Computed values

1. RuCo7 (Amm2), -1% uniaxial strain along [010]: DFT-PBE volume 11.2 Å³/atom
2. SiC (Amm2): DFT (r2SCAN) density of states within about 0.2 eV of the Fermi level 0.164 states/eV per atom
3. Sn₄PtCo (No. 123): RPBE density of states within about 0.2 eV of the Fermi level 0.420 states/eV per atom, shear modulus (Hill average) 36.82 GPa, Young's modulus (Hill average) 97.54 GPa, elastic constant C11 139.3 GPa, elastic constant C12 72.77 GPa, elastic constant C13 63.48 GPa
4. silicon disulfide (SiS₂) (No. 14), +1.5% biaxial strain in the (100) plane: r2SCAN+rVV10 (remark: without LO-TO splitting) highest zone-center phonon 600 cm-1 [observed: unstrained SiS2 (bulk chain structure of edge-sharing tetrahedra, Ibam): highest zone-centre phonon = 630 cm⁻¹ (Raman)]
5. ordered Ge₀.₅Si₀.₅O₂ (No. 4): DFT-PBE calculated band gap 4.11 eV
6. magnesium germanium nitride (MgGeN₂) (No. 160), +1.5% biaxial strain in the (0001) plane: MACE-MPA-0 (machine-learned potential) volume 12.8 Å³/atom
7. IrRu₃ (No. 25), +1.5% biaxial strain in the (010) plane: LAK calculated band gap 0.00 eV
8. zinc metasilicate (ZnSiO₃) (No. 155), +3.6% uniaxial strain along [0001], other dimensions held: rigid-ion Morse (force field) energy relative to the unstrained cell 16.42 meV/atom, uniaxial stress, positive in tension 15.90 GPa
9. AuLiCl₂ (No. 166): PBE+D3(BJ) electron effective mass 0.35 m_e
10. Al₁₀CuTa (No. 148): PET-OMat-S (machine-learned potential) formation energy -0.07 eV/atom
11. Ti₄C₃N (No. 166), +0.75% biaxial strain in the (0001) plane: AM05 volume 9.8 Å³/atom
12. NiCo₂Si₆ (No. 63): DFT-PBEsol volume 12.7 Å³/atom
13. B1 scandium phosphide: rSCAN density of states within about 0.2 eV of the Fermi level 0.105 states/eV per atom
14. NiIr₂Ge₂Si (No. 156): DFT-PBE density of states within about 0.2 eV of the Fermi level 0.548 states/eV per atom
15. HfSc₂O₅ (No. 36): WC calculated smallest direct gap 4.673 eV
16. SnHgZnTe3 (Cm): DFT (r2SCAN) formation energy -0.23 eV/atom